DFT results

Formula, Symmetry, System, Method, Remark, Result, experiment
MgCd2ZnS4, "P3m1, no. 156", -, PBEsol, -, CBM effective mass 0.16 m₀, -
MoVS4, "P-6m2, no. 187", "neutral vanadium interstitial, 24-atom supercell, elemental reference states", PET-OMat-S (machine-learned potential), doubtful: it includes the strain energy of another functional's geometry, ΔEf -0.07 eV, -
(11-20) Mg2Hg2S3Se surface, "R3m, no. 160", 4.2-Å-thick slab, PBE+D3(BJ), -, valence band maximum below the vacuum level 6.12 eV, -
antimony selenide, "Pnma, no. 62", "atomically thin sheet, layer count 2", HSE06, -, theoretical minimum direct band gap 1.355 eV, "bulk Sb2Se3 (orthorhombic, Pnma): smallest direct gap 1.17 eV (298 K)"
WMoS2Se2, "Pm, no. 6", "antimony substitutional on molybdenum (SbMo) (site 2 of 2), site fraction 1/4", r²SCAN+D3(BJ), -, maximum local spin moment 0.210 μ_B, -
SiGe, P63/mmc, -, HSE06@PBE, -, theoretical bandgap energy 0.97 eV, "Si0.5Ge0.5 (alloy, amorphous): optical gap 1.43 eV (film, hydrogenated a-Si,Ge:H, about 50 at.% Ge, magnetron sputtered, Tauc plot)"
TiSi, Cmmm, "(100) surface, 5.5 Å film", PBE, -, WF 3.92 eV, -
Bi2Sb2Se3S3, "Cm, no. 8", "atomically thin sheet, layer count 2", PBE+D4, doubtful, valence band maximum below the vacuum level 5.74 eV, -
Bi3SbSe3Te3, Pm, "sheet, 2 layers", HSE06, -, valence band maximum below the vacuum level 5.36 eV, -
TaW3S8, "Cm, no. 8", "atomically thin sheet, layer count 2", optB86b-vdW, -, electronic DOS in a window of about ±0.2 eV centered on the Fermi energy 0.315 states/eV per atom, -
Zr8SiCN6, C2/m, -, r2SCAN, -, average nearest-neighbor distance around C (CN = 6) 2.342 Å; average nearest-neighbor distance around Si (CN = 6) 2.491 Å, -
ordered InBr0.75Cl0.25, -, atomically thin sheet, PBE, doubtful, E_vac − E_CBM 2.57 eV, -
NaBiS2, Fdd2, "(100) surface, 10.2 Å film", HSE06@PBE, -, theoretical minimum direct band gap 1.654 eV, "NaBiS2 (alloy, Fm-3m): band gap 1.4 eV (nanostructure, optical absorption)"
ordered Ge0.5Si2.5N4, "Pm, no. 6", -, LDA, -, theoretical largest eigenvalue gap in the neighborhood of the Fermi level 3.985 eV; theoretical energy gap between occupied and unoccupied states 3.985 eV, -
ordered NbS0.5Se1.5, "P3m1, no. 156", "neutral selenium vacancy (VSe) (site 3 of 3), 24-atom supercell, elemental reference states", PBE+D3(BJ), -, ΔEf 2.39 eV, -
ordered GaP0.6As0.4, "Cm, no. 8", "neutral arsenic vacancy (VAs) (site 2 of 2), 30-atom supercell, elemental reference states", rSCAN, doubtful: it includes the strain energy of another functional's geometry, ΔEf 3.26 eV, -
CaBe2Ge2, "P4/nmm, no. 129", "neutral germanium vacancy (VGe) (4-fold site), 30 atoms per supercell", PBE, -, electronic DOS in a window of about ±0.4 eV centered on the Fermi energy 0.166 states/eV per atom, -
AlCu, R-3m, "(11-20) surface, 4.1 Å film", EAM (force field), -, γ_surf 1.54 J m⁻², -
(001) alpha-strontium disilicide surface, -, 6.5-Å-thick slab, BLYP+D3(BJ), -, theoretical bandgap energy 0.00 eV, "bulk SrSi2 (SrSi2 type, P4332): band gap 0.04 eV (thermal gap from carrier density at 180-300 K, Hall carrier density)"
Co, Fm-3m, "(110) surface, 4.9 Å film", PBEsol, -, WF 4.52 eV, "Co (fcc, Fm-3m): work function 5 eV"
SnS, Pnma, "(010) surface, 4.0 Å film", LDA, -, valence band maximum below the vacuum level 5.37 eV, "SnS (Pnma): ionisation energy 4.71 eV (single crystal, 300 K, XPS)"
BaCeO2F2, "R3m, no. 160", -, SevenNet-l3i5 (machine-learned potential), -, second-order elastic constant C11 91.38 GPa; second-order elastic constant C12 99.94 GPa; second-order elastic constant C13 57.67 GPa; second-order elastic constant C33 122.2 GPa; second-order elastic constant C44 42.55 GPa, -
(001) indium(I) chloride surface, "Cmcm, no. 63", 6.7-Å-thick slab, PBEsol, -, theoretical bandgap energy 1.92 eV, -
chromium sulfide bromide, -, atomically thin sheet, PBEsol, -, valence band maximum below the vacuum level 5.84 eV, -
MoSTe, "R3m, no. 160", "atomically thin sheet, layer number N = 1", LDA, doubtful, valence band maximum below the vacuum level 6.16 eV, -
In2GaAlSb4, "P3m1, no. 156", -, PBE+D4, doubtful, electronic DOS in a window of about ±0.4 eV centered on the Fermi energy 0.046 states/eV per atom, -
MnP-type palladium monosilicide, "Pnma, no. 62", -, WC, doubtful: it includes the strain energy of another functional's geometry, E_f -0.57 eV atom⁻¹, formation enthalpy -0.3 eV/atom
(010) monoclinic hafnium oxide surface, -, 10.3-Å-thick slab, PBE, -, E_vac − E_CBM 1.25 eV, HfO2 (phase not stated): electron affinity 2.7 eV
YSc4N5, Immm, "(010) surface, 9.2 Å film", PBE, -, γ_surf 1.08 J m⁻², -
Ba122, -, "slab cut parallel to the (101) plane, around 8 Å in thickness", LDA, "doubtful: the cells may be in different spin or electronic states, so their differences needn't come from the stated change", WF 3.41 eV, -
MgZnAsCl, "P3m1, no. 156", "atomically thin sheet, layer number N = 1", LDA, doubtful, WF 3.44 eV, -
chalcopyrite AgGaS2, I-42d, "(110) surface, 5.9 Å film", HSE06@PBE, -, E_vac − E_CBM 4.08 eV, -